Calculated properties

KAlTe2 in P212121; HSEsol; theoretical smallest valence-to-conduction band separation at the same k-point 3.34 eV; calculated density 3.81 g/cm³
KBa2Ta3O10 in Amm2; HSE; theoretical smallest valence-to-conduction band separation at the same k-point 3.98 eV; calculated density 7.36 g/cm³
ZrI$_{2}$Br in C2/m; HSE; theoretical smallest valence-to-conduction band separation at the same k-point 1.36 eV; calculated density 4.43 g/cm³; decomposition energy (negative if stable) 67 meV/atom
ThB$_{2}$O$_{5}$ in P2$_{1}$/m; HSE; theoretical smallest valence-to-conduction band separation at the same k-point 6.61 eV
NaLi$_{2}$NbO$_{4}$ in P3$_{1}$21; HSE; theoretical smallest valence-to-conduction band separation at the same k-point 6.34 eV; calculated density 3.19 g/cm³; decomposition energy (negative if stable) 31 meV/atom
wurtzite magnesium selenide; HSE; theoretical smallest valence-to-conduction band separation at the same k-point 3.64 eV; vs experimental value: MgSe (zinc blende, F-43m): band gap = 4.05 eV (300 K)
Bi$_{2}$InO$_{4}$Cl in P4/mmm; HSE; theoretical smallest valence-to-conduction band separation at the same k-point 3.01 eV
CsU$_{2}$O$_{6}$Cl in Cmmm; r²SCAN; theoretical smallest valence-to-conduction band separation at the same k-point 1.61 eV
Rb$_{2}$Cd$_{2}$O$_{3}$ in P2$_{1}$/c; HSE; theoretical smallest valence-to-conduction band separation at the same k-point 1.99 eV
Hg$_{3}$MnO$_{2}$F$_{6}$ in R$\bar{3}$m; r²SCAN+U+rVV10; theoretical smallest valence-to-conduction band separation at the same k-point 1.47 eV
Na2CrCl4 in P21/c; r²SCAN+U+rVV10; theoretical smallest valence-to-conduction band separation at the same k-point 1.80 eV
K$_{4}$LiAl$_{5}$Te$_{10}$ in I$\bar{4}$; HSEsol; theoretical smallest valence-to-conduction band separation at the same k-point 2.93 eV; theoretical energy gap including spin-orbit interaction 2.77 eV; calculated density 3.83 g/cm³; decomposition energy (negative if stable) 53 meV/atom
BaCaTc2O6 in I4/mcm; r²SCAN; theoretical smallest valence-to-conduction band separation at the same k-point 1.25 eV
Cs$_{4}$Cu$_{3}$F$_{8}$ in I4/mmm; GGA-PBE; theoretical smallest valence-to-conduction band separation at the same k-point 0.76 eV
RbOH (rubidium hydroxide) in P2$_{1}$/m; r²SCAN; theoretical smallest valence-to-conduction band separation at the same k-point 3.97 eV
NaBH$_{4}$ (sodium tetrahydroborate) in R3m; HSE; theoretical smallest valence-to-conduction band separation at the same k-point 7.89 eV
K$_{2}$PdBrF$_{3}$ in Pmc2$_{1}$; HSE; theoretical smallest valence-to-conduction band separation at the same k-point 2.54 eV
Mg$_{2}$TcO$_{4}$ in Imma; HSE; theoretical smallest valence-to-conduction band separation at the same k-point 3.11 eV; calculated density 4.54 g/cm³
RbPaSe$_{3}$ in P6$_{3}$cm, spin-unpolarized; r²SCAN+rVV10; theoretical smallest valence-to-conduction band separation at the same k-point 0.99 eV
Fe$_{3}$Br$_{5}$F$_{2}$ in P2/m; r²SCAN+U+rVV10; theoretical smallest valence-to-conduction band separation at the same k-point 1.05 eV
LiMgTaO4 in Cmcm; HSE; theoretical smallest valence-to-conduction band separation at the same k-point 6.18 eV
Ho$_{3}$WN$_{4}$ in Pm$\bar{3}$m; r²SCAN (remark: 4f levels left out); theoretical smallest valence-to-conduction band separation at the same k-point 0.39 eV
Ca3Mg3N4 in P3m1; HSE; theoretical smallest valence-to-conduction band separation at the same k-point 2.24 eV
Rb$_{2}$K$_{2}$RhO$_{4}$ in C2/m; r²SCAN; theoretical smallest valence-to-conduction band separation at the same k-point 1.28 eV
Cu$_{2}$S (cuprous sulfide) in R$\bar{3}$m; HSE; theoretical smallest valence-to-conduction band separation at the same k-point 0.75 eV; vs experimental value: Cu2S (γ): smallest direct gap = 1.83 eV (film, 300 K, transmission and reflection)
Ba$_{2}$MgCl$_{6}$ in Fm$\bar{3}$m; r²SCAN0; theoretical smallest valence-to-conduction band separation at the same k-point 6.60 eV; calculated density 3.73 g/cm³; decomposition energy (negative if stable) 67 meV/atom
VBO$_{4}$ in I4$_{1}$/amd; GGA-PBE; theoretical smallest valence-to-conduction band separation at the same k-point 1.10 eV
CuAu-ordered copper aluminium diselenide in P$\bar{4}$m2; HSE; theoretical smallest valence-to-conduction band separation at the same k-point 1.90 eV; calculated density 4.72 g/cm³; decomposition energy (negative if stable) 15 meV/atom; vs experimental value: CuAlSe2 (I-42d): band gap = 2.67 eV (295 K); CuAlSe2 (chalcopyrite, I-42d): density = 4.7 g/cm³
ScIO5 in P-1; HSE; theoretical smallest valence-to-conduction band separation at the same k-point 3.65 eV
TlZr$_{2}$O$_{5}$F in Cm; r²SCANh; theoretical smallest valence-to-conduction band separation at the same k-point 4.28 eV; calculated density 7.42 g/cm³; decomposition energy (negative if stable) 88 meV/atom
SrCO3 in R32; GGA-PBE; theoretical smallest valence-to-conduction band separation at the same k-point 4.74 eV
Ba$_{2}$UTiO$_{6}$ in Immm; r²SCAN+U; theoretical smallest valence-to-conduction band separation at the same k-point 0.93 eV